Computed values

With PBEsol, we obtain for B1 PbS (remark: without LO-TO splitting) a top zone-centre optical mode of 68 cm-1. Experimentally, it has a highest zone-centre phonon of 65.04 cm⁻¹ (300 K, zone-centre TO phonon).
With MACE-MPA-0 (machine-learned potential), we obtain for orthorhombic Mn2FeNi9 in Cmmm, orthorhombic a lowest optical phonon frequency at Γ (imaginary shown as negative) of 112.5 cm-1.
Calculations on MgSiO3 in R3c (+2.4% biaxial strain in the (0001) plane, other dimensions held) with r²SCAN yield a conduction-band effective mass of 0.41 mₑ.
With PET-OMat-S (machine-learned potential), we obtain for CoPb2TeO6 in Fm-3m (+3% biaxial strain in the (001) plane) (remark: not the ground state) an elastic strain energy of 10.40 meV/atom and an avg. in-plane stress (+ = tension) of 4.186 GPa.